Computed values

- Zr8N7 (space group P4/mmm), no spin: DFT (r2SCAN) formation energy from the elements -1.8 eV atom⁻¹
- Zr6RuO (space group P-1): DFT (r2SCAN) volume per atom 19 A^3/atom
- La8InAl7O24 (space group Pm-3m): r²SCANh volume per atom 11 A^3/atom
- W2AlSi3 (space group P4mm): DFT (r2SCAN) theoretical density 9.61 g/cm^3, E_compound − E_competing phases 11 meV/atom, crystal binding energy relative to isolated atoms 5.86 eV atom⁻¹, N(EF) 0.32 per eV per atom
- ZnNiPt2O6 (space group R3): DFT (r2SCAN) shear elastic modulus 62 GPa, Young's modulus of elasticity 169 GPa
- ordered CdTe0.8Se0.2 (space group P3m1): r²SCAN+rVV10 volume per atom 33 A^3/atom
- AuScS2 (space group R-3m): a search for surface states (r²SCAN) calculated energy depth to which empty surface states extend into the bandgap 0.00 eV, calculated in-gap extent of occupied surface states above the bulk VBM 0.00 eV, calculated part of the energy gap Eg taken up by surface states 0.00 eV
- YZr2N3 (space group I4/mmm), interstitial Fe atom: DFT (r2SCAN) Eb of one added Fe atom -5.52 eV, ΔV on adding one Fe atom 15.4 Å^3, Δμ_tot of the cell upon incorporation of a single Fe atom 0.00 μ_B
- BaNb2O6(1 0 0) slab (space group Fm-3m), atoms: as cut: DFT (r2SCAN) semilocal ionisation potential IP = E_vac − EV 5.89 eV, EA (semi-local DFT) 4.01 eV
- wurtzite GaN (space group P63mc), interstitial Zn: DFT (r2SCAN) Eb of one added Zn atom -7.28 eV, single-Zn insertion potential -3.64 V, ΔV on adding one Zn atom 20.2 Å^3, Δμ_tot of the cell upon incorporation of a single Zn atom 0.00 μ_B
- ZrVP (space group Pnma): DFT (PBEsol) bulk modulus 193 GPa
- Ba4Ti3O10 (space group Fmm2): DFT (r2SCAN) ε_elec from r2SCAN 4.97
- Tb3ThN4 (space group Cmmm): DFT (r2SCAN) theoretical density 10.20 g/cm^3, E_compound − E_competing phases 9 meV/atom, N(EF) 0.17 per eV per atom
- Rb2GeSe3 (space group C2/m): DD-r²SCANH with spin-orbit coupling Eg^dir − Eg (DD-r2SCANH) 0.09 eV
- Sc4NiGe8 (space group Pmm2): DFT (r2SCAN) bulk modulus 90 GPa
- W6Mo (space group R-3): DFT (r2SCAN) formation energy from the elements 0.0 eV atom⁻¹
- InGaTe3 (space group Cc): an optimally tuned hybrid (PBE-based) tuned percentage of short-range HF exchange 30.7 %, spread of the Wannier function used for tuning 3.20 Å²
- Ti3Cu4Al2 (space group P-3m1): DFT (r2SCAN) (remark: the magnetic order is undecided) magnetization M 0.0 Bohr magnetons per atom
- Er4OsBr4 (space group C2/c): DFT (r2SCAN) bulk modulus 40 GPa
- SmScSi (space group I4/mmm): DFT (r2SCAN) shear elastic modulus 51 GPa, Young's modulus of elasticity 125 GPa
- ZrAsTe (space group Immm): DFT (r2SCAN) volume per atom 24 A^3/atom
- In2Si2O7 (space group C2/m): hybrid DFT (HSE06) volume per atom 12 A^3/atom [measured: volume = 11.89 Å³/atom (300 K, diffraction)]
- PrCr2Al20 (space group Fd-3m): DFT (r2SCAN) (remark: 4f moments left out) magnetization M 0.1 Bohr magnetons per atom
- Ag2S (space group Cmcm): hybrid DFT (HSE06) calculated direct band gap 2.13 eV [measured: Ag2S (P21/c): band gap = 1.0 eV (diffuse reflectance spectroscopy)]